crystal & symmetry & system & method & remark & result & experimental value \\
\hline
RbBr2Cl & Cm & - & HSE06 & - & calculated Eg (direct) 3.601 eV & - \\
Ti2V2C3N & R-3m & point defect Va_V^{0}, 32-atom simulation cell & PBEsol & - & mean density of states in a window of roughly ±0.4 eV centred on EF 0.330 states/eV per atom & - \\
Nb4Mn5Al & P4/mmm & (110) surface, thickness t = 4.3 Å & PBEsol & - & mean density of states in a window of roughly ±0.2 eV centred on EF 1.128 states/eV per atom; spin polarization P close to the Fermi level -28.70 %; largest on-site spin moment 2.028 Bohr magnetons & - \\
Hg3STe2 & I-4m2 & (100) surface, thickness t = 8.9 Å & PBEsol & - & CBM depth below vacuum 4.62 eV & - \\
TiTe2 & P6_3mc & - & r2SCAN+D3(BJ) & - & volume per atom 27.5 A^3/atom & TiTe2 (P-3m1): volume 26.76 Å³/atom (diffraction) \\
MoAl5 & C2/c & point defect Si_Mo, 1 in every 6 substituted & r2SCAN+D3(BJ) & - & substitution energy 3.64 eV & - \\
RbKAgAs & P2_1/m & - & HSE06 & doubtful: it includes the strain energy of another functional's geometry & ΔHf -0.43 eV atom⁻¹ & - \\
Hf6PdIn2 & P-62m & Sn substituting for In, 1 in 6 & LDA & - & mean density of states in a window of roughly ±0.4 eV centred on EF 0.968 states/eV per atom & - \\
Ni2BiSbO8 & Imm2 & - & PBEsol & - & volume per atom 11.0 A^3/atom & - \\
TaTi4C5 & I4/m & neutral C vacancy (next to 1 Ta and 5 Ti), 30-atom cell & r2SCAN & - & mean density of states in a window of roughly ±0.4 eV centred on EF 0.208 states/eV per atom & - \\
NbSe2IBr & P-1 & - & r2SCAN+rVV10 & - & calculated Eg (direct) 1.167 eV & - \\
Cd4Hg2SeTe5 & P3m1 & point defect Cd_Hg^{0} (next to 1 Se and 3 Te), 36-atom cell, μi = μi(pure element) & r2SCAN & - & formation energy E_f -0.81 eV & - \\
InSiTe3 & P-31m & free-standing 2D crystal, 2-layer slab & GAM & - & CBM depth below vacuum 4.26 eV & - \\
Ga5NP4 & Imm2 & (100) surface, 3.7 Å film & r2SCAN & - & CBM depth below vacuum 3.63 eV & - \\
BaSr2Mn2Si4O14 & C2 & point defect Va_Mn^{0} (4-fold site), 46-atom simulation cell & r2SCAN & - & total spin magnetic moment of the cell 9 Bohr magnetons; largest on-site spin moment 3.376 Bohr magnetons & - \\
Ca4Pt3Ag & R-3m & - & PBEsol & without LO-TO splitting & ω_max(Γ) 226 cm^-1 & - \\
Sn3GeSi10 & R3m & neutral Si vacancy (site 7 of 10), 42-atom cell & r2SCAN & - & total spin magnetic moment of the cell 0.000 Bohr magnetons; largest on-site spin moment 0.000 Bohr magnetons & - \\
arsenopyrite-type FeAsSe & - & - & PBEsol & - & calculated energy band gap 0.53 eV & band gap 0.6 eV (arsenopyrite type, ceramic, thermal gap, from resistivity at 600-900 K, resistivity vs temperature) \\
MgIrP & P2_1/c & (010) surface, thickness t = 7.7 Å & PBEsol & - & mean density of states in a window of roughly ±0.2 eV centred on EF 0.442 states/eV per atom & - \\
ordered Sb2S0.5Te2.5 & C2/m & free-standing 2D crystal, 2-layer slab & rSCAN & - & CBM depth below vacuum 4.36 eV & - \\
BaCaCdPAs & Cmc2_1 & (100) surface, thickness t = 4.4 Å & HSE06 & - & CBM depth below vacuum 1.60 eV & - \\
AgGa6 & P4/mmm & point defect Sn_Ga (12-fold site), 1 in every 24 substituted & rev-vdW-DF2 & - & mean density of states in a window of roughly ±0.4 eV centred on EF 0.374 states/eV per atom & - \\
Sc4Te4Se & C2/m & I substituting for Te (5-fold site), 1 in 12 & r2SCAN+SOC & - & mean density of states in a window of roughly ±0.4 eV centred on EF 0.476 states/eV per atom & - \\
FePt & C2/m & (100) surface, 13.0 Å film & PBEsol & - & work function 5.14 eV & - \\